DFT results

r²SCAN run on Sr2Au6Sn [C2/m] (remark: doubtful) finished: unit cell dimension c = 6.157 angstrom
HSE06 run on SrBi₂SnO₆ [R3, #146], -0.8% biaxial strain in the (10-10) plane finished: unit cell dimension c = 15.13 angstrom, theoretical density = 7.065 g/cc, average nearest-neighbor distance = 2.114 angstrom, shortest Bi–neighbor distance in the first coordination shell = 2.090 angstrom, largest Bi–ligand distance in the first coordination shell = 3.192 angstrom, lattice strain perpendicular to the (101̄0) planes = 8.771 %
GGA-PBEsol run on ZnHgSSe [P3m1, #156], -3% biaxial strain in the (10-10) plane finished: unit cell dimension c = 6.485 angstrom, theoretical density = 6.745 g/cc, average nearest-neighbor distance = 2.383 angstrom, shortest Hg–neighbor distance in the first coordination shell = 2.511 angstrom, largest Hg–ligand distance in the first coordination shell = 2.602 angstrom, lattice strain perpendicular to the (101̄0) planes = 3.302 %
r²SCAN run on NaC9H7O7 [P-1] finished: unit cell dimension c = 10.56 angstrom, theoretical density = 1.731 g/cc, average nearest-neighbor distance = 1.195 angstrom, shortest O–neighbor distance in the first coordination shell = 0.972 angstrom [measured: a = 7.053, b = 7.124, c = 10.566 Å (single crystal, 296 K, single-crystal X-ray diffraction, on the paper's own axes)]
GGA-PBEsol run on Ag3GeF7 [R3m], -3% uniaxial strain along [11-20] finished: unit cell dimension c = 9.931 angstrom, theoretical density = 6.202 g/cc, average nearest-neighbor distance = 2.046 angstrom, shortest Ag–neighbor distance in the first coordination shell = 2.368 angstrom, largest Ag–ligand distance in the first coordination shell = 2.717 angstrom, average transverse strain = 1.359 %
HSE06 run on NiPbH6 [R-3m], +2.4% biaxial strain in the (10-10) plane finished: unit cell dimension c = 12.11 angstrom, theoretical density = 5.999 g/cc, average nearest-neighbor distance = 1.627 angstrom, shortest Ni–neighbor distance in the first coordination shell = 1.490 angstrom, largest Ni–ligand distance in the first coordination shell = 1.491 angstrom, lattice strain perpendicular to the (101̄0) planes = -1.653 %
r²SCAN run on scheelite LuVO₄, +0.8% uniaxial strain along [100] finished: unit cell dimension c = 10.98 angstrom, theoretical density = 7.029 g/cc, average nearest-neighbor distance = 1.826 angstrom, shortest O–neighbor distance in the first coordination shell = 1.727 angstrom, largest O–ligand distance in the first coordination shell = 1.732 angstrom, average transverse strain = -0.278 % [measured: LuVO4 (zircon-type, I41/amd): density 6.266 g/cm³ (single crystal, 296 K, X-ray density, single-crystal X-ray diffraction)]
GGA-PBEsol run on Pu3Sn [P4mm], +0.5% biaxial strain in the (100) plane finished: unit cell dimension c = 4.596 angstrom, theoretical density = 14.96 g/cc, average nearest-neighbor distance = 3.172 angstrom, shortest Pu–neighbor distance in the first coordination shell = 3.155 angstrom, largest Pu–ligand distance in the first coordination shell = 3.298 angstrom, lattice strain perpendicular to the (100) planes = -0.485 %
HSE06 run on α-cristobalite GeO2 [P41212], +1.6% biaxial strain in the (100) plane finished: unit cell dimension c = 7.333 angstrom, theoretical density = 3.601 g/cc, average nearest-neighbor distance = 1.736 angstrom, shortest Ge–neighbor distance in the first coordination shell = 1.735 angstrom, largest Ge–ligand distance in the first coordination shell = 1.739 angstrom, lattice strain perpendicular to the (100) planes = -0.261 % [measured: unstrained GeO2 (amorphous, vitreous): density 3.637 g/cm³ (298 K); unstrained GeO2 (α-cristobalite type, P41212): a = 4.99, c = 7.06 Å]
r²SCAN run on MgPt₄Zn₃ [I4/mmm, #139], +1.2% biaxial strain in the (100) plane finished: unit cell dimension c = 14.17 angstrom, theoretical density = 14.22 g/cc, average nearest-neighbor distance = 2.662 angstrom, shortest Zn–neighbor distance in the first coordination shell = 2.647 angstrom, largest Zn–ligand distance in the first coordination shell = 2.873 angstrom, lattice strain perpendicular to the (100) planes = -1.363 %
r²SCAN run on ScRhIn₅ [P4/mmm, #123], +1% uniaxial strain along [100] finished: unit cell dimension c = 7.277 angstrom, theoretical density = 7.798 g/cc, average nearest-neighbor distance = 2.851 angstrom, shortest In–neighbor distance in the first coordination shell = 2.731 angstrom, largest In–ligand distance in the first coordination shell = 3.250 angstrom, average transverse strain = -0.240 %
GGA-PBEsol run on CrCo₈ [I4/mmm, #139], +1.6% uniaxial strain along [100] (remark: doubtful) finished: unit cell dimension c = 3.437 angstrom, theoretical density = 9.177 g/cc, average nearest-neighbor distance = 2.452 angstrom, shortest Co–neighbor distance in the first coordination shell = 2.450 angstrom, largest Co–ligand distance in the first coordination shell = 2.494 angstrom, average transverse strain = -0.402 %
HSE06 run on ST12 Ge, +3% biaxial strain in the (100) plane finished: unit cell dimension c = 7.274 angstrom, theoretical density = 5.528 g/cc, average nearest-neighbor distance = 2.493 angstrom, shortest Ge–neighbor distance in the first coordination shell = 2.491 angstrom, largest Ge–ligand distance in the first coordination shell = 2.557 angstrom, lattice strain perpendicular to the (100) planes = -0.585 % [measured: Ge (γ, tP12, P43212): density 5880 kg/m³ (metastable, decompressed from high pressure); unstrained Ge (P43212): a = 5.93, c = 6.98 Å (diffraction)]
HSE06+D3 run on C₈H₁₀ [Pbca, #61], -1.5% biaxial strain in the (100) plane (remark: doubtful: two programs disagree under rVV10) finished: unit cell dimension c = 6.861 angstrom [measured: C8H10 (Pbca): a = 5.953, b = 16.743, c = 7.059 Å (150 K, diffraction, on the paper's own axes)]
HSE06 run on chalcopyrite AgAlTe₂, -1.5% biaxial strain in the (100) plane finished: unit cell dimension c = 11.92 angstrom, theoretical density = 5.325 g/cc, average nearest-neighbor distance = 2.665 angstrom, shortest Al–neighbor distance in the first coordination shell = 2.619 angstrom, largest Al–ligand distance in the first coordination shell = 2.623 angstrom, lattice strain perpendicular to the (100) planes = 1.812 % [measured: unstrained AgAlTe2 (chalcopyrite, I-42d): a = 6.309, c = 11.85 Å (298 K)]
GGA-PBEsol run on RbPrS₂ [R3̄m, #166], +1.5% biaxial strain in the (0001) plane (remark: doubtful: the cell may not be fully relaxed) finished: unit cell dimension c = 22.46 angstrom, theoretical density = 4.195 g/cc, average nearest-neighbor distance = 2.960 angstrom, shortest Pr–neighbor distance in the first coordination shell = 2.835 angstrom, largest Pr–ligand distance in the first coordination shell = 2.835 angstrom, lattice strain perpendicular to the (0001) planes = -0.897 % [measured: unstrained RbPrS2 (α-NaFeO2 type, R-3m): a = 4.222, c = 22.87 Å (X-ray diffraction)]
r²SCAN run on Y₂Hg₂In [P4/mbm, #127], -4.5% biaxial strain in the (100) plane finished: unit cell dimension c = 3.875 angstrom, theoretical density = 9.344 g/cc, average nearest-neighbor distance = 2.941 angstrom, shortest In–neighbor distance in the first coordination shell = 2.958 angstrom, largest In–ligand distance in the first coordination shell = 3.330 angstrom, lattice strain perpendicular to the (100) planes = 6.304 %
r²SCAN run on Y₂CoNi₄Si₃ [P4̄m2, #115], -1% uniaxial strain along [100] finished: unit cell dimension c = 9.534 angstrom, theoretical density = 6.307 g/cc, average nearest-neighbor distance = 2.444 angstrom, shortest Y–neighbor distance in the first coordination shell = 2.995 angstrom, largest Y–ligand distance in the first coordination shell = 3.108 angstrom, average transverse strain = 0.274 %
r²SCAN run on OsTlBr6 [R-3m], +1.5% uniaxial strain along [11-20] finished: unit cell dimension c = 8.499 angstrom, theoretical density = 5.608 g/cc, average nearest-neighbor distance = 2.589 angstrom, shortest Br–neighbor distance in the first coordination shell = 2.466 angstrom, largest Br–ligand distance in the first coordination shell = 2.468 angstrom
GGA-PBEsol run on Zr₂OsCo [R3̄m, #166], +3% biaxial strain in the (110) plane (remark: not the ground state) finished: unit cell dimension c = 10.98 angstrom, theoretical density = 10.57 g/cc, average nearest-neighbor distance = 2.742 angstrom, shortest Os–neighbor distance in the first coordination shell = 2.754 angstrom, largest Os–ligand distance in the first coordination shell = 2.855 angstrom, lattice strain perpendicular to the (110) planes = -3.086 %
r²SCAN run on Ca₄Se₃ [R3̄m, #166], +0.5% biaxial strain in the (11-20) plane finished: unit cell dimension c = 41.02 angstrom, theoretical density = 3.213 g/cc, average nearest-neighbor distance = 2.960 angstrom, shortest Se–neighbor distance in the first coordination shell = 2.958 angstrom, largest Se–ligand distance in the first coordination shell = 2.978 angstrom, lattice strain perpendicular to the (112̄0) planes = -0.289 %
r²SCAN run on BeHg₄Se₅ [I4̄, #82], +1.6% biaxial strain in the (100) plane finished: unit cell dimension c = 6.090 angstrom, theoretical density = 7.468 g/cc, average nearest-neighbor distance = 2.471 angstrom, shortest Be–neighbor distance in the first coordination shell = 2.262 angstrom, largest Be–ligand distance in the first coordination shell = 2.269 angstrom, lattice strain perpendicular to the (100) planes = -2.061 %
r²SCAN run on Nb2AlN [P63/mmc], +1.2% biaxial strain in the (10-10) plane finished: unit cell dimension c = 14.62 angstrom, theoretical density = 6.655 g/cc, average nearest-neighbor distance = 2.364 angstrom, shortest N–neighbor distance in the first coordination shell = 2.198 angstrom, largest N–ligand distance in the first coordination shell = 2.208 angstrom, lattice strain perpendicular to the (101̄0) planes = -0.913 %
r²SCAN run on CuSiP2 [I-42d], -3.6% uniaxial strain along [100] finished: unit cell dimension c = 10.28 angstrom, theoretical density = 3.622 g/cc, average nearest-neighbor distance = 2.253 angstrom, shortest Si–neighbor distance in the first coordination shell = 2.252 angstrom, largest Si–ligand distance in the first coordination shell = 2.262 angstrom, average transverse strain = 1.605 %
r²SCAN run on Ti₄AlN₃ MAX phase, +3% biaxial strain in the (10-10) plane finished: unit cell dimension c = 24.09 angstrom, theoretical density = 4.596 g/cc, average nearest-neighbor distance = 2.187 angstrom, shortest N–neighbor distance in the first coordination shell = 2.060 angstrom, largest N–ligand distance in the first coordination shell = 2.173 angstrom, lattice strain perpendicular to the (101̄0) planes = -1.448 % [measured: unstrained Ti4AlN3 (P63/mmc): density 4.76 g/cm³; unstrained Ti4AlN3 (hexagonal, P63/mmc): a = 2.99, c = 23.38 Å (298 K)]
HSE06 run on chalcopyrite-type CuPN₂, -0.8% biaxial strain in the (100) plane finished: unit cell dimension c = 7.558 angstrom, theoretical density = 5.359 g/cc, average nearest-neighbor distance = 1.753 angstrom, shortest N–neighbor distance in the first coordination shell = 1.633 angstrom, largest N–ligand distance in the first coordination shell = 1.635 angstrom, lattice strain perpendicular to the (100) planes = 0.781 % [measured: unstrained CuPN2 (I-42d): a = 4.503, c = 7.616 Å (powder X-ray diffraction)]
r²SCAN run on Ti₂InN [R3m, #160], -4.5% biaxial strain in the (11-20) plane finished: unit cell dimension c = 20.25 angstrom, theoretical density = 6.875 g/cc, average nearest-neighbor distance = 2.231 angstrom, shortest In–neighbor distance in the first coordination shell = 2.872 angstrom, largest In–ligand distance in the first coordination shell = 3.172 angstrom, lattice strain perpendicular to the (112̄0) planes = 3.532 % [measured: unstrained Ti2InN (hexagonal, P63/mmc): density 6.54 g/cm³ (X-ray density)]
r²SCAN run on Nb7Ni6 [R-3m], -2% uniaxial strain along [1-100] finished: unit cell dimension c = 26.94 angstrom, theoretical density = 9.030 g/cc, average nearest-neighbor distance = 2.544 angstrom, shortest Nb–neighbor distance in the first coordination shell = 2.545 angstrom, largest Nb–ligand distance in the first coordination shell = 3.151 angstrom, average transverse strain = 0.623 %
GGA-PBEsol run on Hg₂Ge₂SeS [Fmm2, #42] (remark: doubtful) finished: unit cell dimension c = 14.55 angstrom
r²SCAN run on Ti₄Mn₃Fe [P4/mmm, #123], +3% biaxial strain in the (100) plane finished: unit cell dimension c = 12.21 angstrom, theoretical density = 6.352 g/cc, average nearest-neighbor distance = 2.596 angstrom, shortest Mn–neighbor distance in the first coordination shell = 2.592 angstrom, largest Mn–ligand distance in the first coordination shell = 2.604 angstrom, lattice strain perpendicular to the (100) planes = -1.833 %
HSE06+D3 run on CH₄N₂Se [Pmc2₁, #26] (remark: doubtful: two programs disagree under rVV10) finished: unit cell dimension c = 7.727 angstrom
r²SCAN run on L11 PtCu, -1% uniaxial strain along [11-20] finished: unit cell dimension c = 12.84 angstrom, theoretical density = 15.79 g/cc, average nearest-neighbor distance = 2.650 angstrom, shortest Cu–neighbor distance in the first coordination shell = 2.650 angstrom, largest Cu–ligand distance in the first coordination shell = 2.718 angstrom, average transverse strain = 0.311 % [measured: unstrained PtCu (L1_1 (rhombohedral, ordered), R-3m): a = 2.7, c = 12.9 Å; unstrained PtCu (hongshiite, R-3m): density 15.75 g/cm³]